Calculated properties

When Hf₂S [P6₃/mmc] ((112̄0)-plane biaxial strain: -0.75%) is calculated with PW91, the average DOS within approximately ±0.2 eV of the Fermi level is 0.386 states/eV per atom.
We ran PBEsol on F₄HgRb₂ [I4/mmm] (under 0.5 GPa) and found that its direction-averaged hole mass mh (harmonic mean) is 0.820 m0.
Measurements on PtSb2 (Pa-3) find a formation enthalpy of -161 kJ/mol (at 298 K, by direct synthesis calorimetry). We ran PBE on PtSb₂ [P3̄m1] and found that its ΔHf is -0.3 eV/atom.
We ran PBE on CeCuHSn [P3̄m1] and found that its volume per atom is 18 Å³ per atom.
We ran PBE on MgSc2C2 [P-6m2] (-0.5% biaxial strain in the (0001) plane) and found that its strain energy Es is 0.684 meV atom⁻¹ and its average of the two in-plane principal stresses (tension taken as positive) is -1.208 GPa.
We ran PBEsol on NbRu [R3̄m] and found that its average DOS within approximately ±0.2 eV of the Fermi level is 1.240 states/eV per atom, its average Fermi velocity is 4.332 10⁵ m/s and its energy relative to the CsCl-type phase is 224.5 meV atom⁻¹.
We ran MACE-MPA-0 (machine-learned potential) on Cs2BrI [P4/mmm] (-1% biaxial strain in the (001) plane) and found that its volume per atom is 46 Å³ per atom.
When In4GaSb5 [Imm2] (+2.4% uniaxial strain along [001], other dimensions held) is calculated with r2SCAN, the average nearest-neighbor distance ⟨dNN⟩ is 2.789 Å, the minimum first-shell distance around Ga is 2.688 Å and the longest Ga bond length in the first coordination shell is 2.741 Å.
We ran PBEsol on Pb₃Y₅ [P6₃/mcm] and found that its volume per atom is 28 Å³ per atom.
When CaH₄MgO₄ [C2/m] is calculated with PBE+D3(BJ), the me* is 0.46 m0.
We ran PBE on YGa2N3 [P-3m1] (remark: without LO-TO splitting) and found that its highest phonon wavenumber at q = 0 (without LO–TO splitting) is 598 cm-1.
When LuO₃Y [P3̄m1] is calculated with MACE-MPA-0 (machine-learned potential), the volume per atom is 13 Å³ per atom.
When AsBInSb [Pmm2] (under 3 GPa) is calculated with PBEsol, the volume per atom is 21 Å³ per atom.
When ordered Ge₀.₂₅Si₀.₇₅ [P6̄m2] ((112̄0)-plane biaxial strain: +0.75%) is calculated with PBEsol, the strain along the (112̄0) plane normal is -0.347 %.
When Zr3Si3N8 [R-3m] (+0.5% uniaxial strain along [11-20]) is calculated with PBEsol, the volume per atom is 11 Å³ per atom.
We ran LDA on AsNiSi [F4̄3m] and found that its ΔHf is -0.2 eV/atom.
We ran r2SCAN on C₄HfSi₃ [P3m1] (under 10 GPa) and found that its direction-averaged hole mass mh (harmonic mean) is 2.356 m0.
We ran PBE+D3(BJ) on ordered In₀.₄Al₀.₆As [C2] ((001)-plane biaxial strain: -2%) and found that its direction-averaged hole mass mh (harmonic mean) is 0.160 m0.
In experiments on unstrained ClLi (Fm-3m), the density is 2.05 g/cm³ (initial density of shock specimen). In experiments on unstrained ClLi (NaCl structure, Fm-3m), a = 5.14 Å (298 K). When B1 ClLi ((111)-plane biaxial strain: +1%) is calculated with PBEsol, the lattice parameter a is 5.086 Å, the calculated density is 2.141 g cm⁻³, the average nearest-neighbor distance ⟨dNN⟩ is 2.543 Å, the minimum first-shell distance around Cl is 2.543 Å, the longest Cl bond length in the first coordination shell is 2.543 Å and the strain along the (111) plane normal is -0.535 %.
When CoIrPdRuSi₈ [Pmm2] is calculated with r2SCAN, the average DOS within approximately ±0.4 eV of the Fermi level is 0.290 states/eV per atom.
In experiments on unstrained SeSr (Fm-3m), the volume is 30.23 Å³/atom (diffraction). When B1 SeSr (ε_[001] = +1.2%, uniaxial) is calculated with PBE+D3(BJ), the volume per atom is 30 Å³ per atom.
Measurements on SnO2 (P42/mnm) find a density of 7 g/cm³ (288 to 298 K). When SnO2 [C2/c] is calculated with PBE, the lattice parameter a is 10.01 Å, the lattice parameter b is 5.578 Å, the c lattice constant is 7.412 Å, the calculated density is 4.968 g cm⁻³, the average nearest-neighbor distance ⟨dNN⟩ is 1.978 Å and the lattice parameter β (conventional cell) is 103.1 degrees.
When Ni₂ScSi₂ [I4/mmm] is calculated with PBE, the average DOS within approximately ±0.2 eV of the Fermi level is 0.688 states/eV per atom, the Drude ħω_p (rms average over x, y and z) is 4.966 eV, the bare in-plane plasma frequency ωp,ab is 4.276 eV, the ħω_p,c is 6.117 eV, the direction-averaged resistivity scaling figure of merit (ρ0λ) is 9.239 10⁻¹⁶ Ω m² and the ρ0λ within the basal plane is 11.74 10⁻¹⁶ Ω m².
In experiments on LiNbO3 (R3c), the formation enthalpy is -1338 kJ/mol, or -2.774 eV/atom. When rhombohedral LiNbO₃ [R3c] (Cc input geometry) is calculated with PBEsol, the ΔHf is -2.7 eV/atom.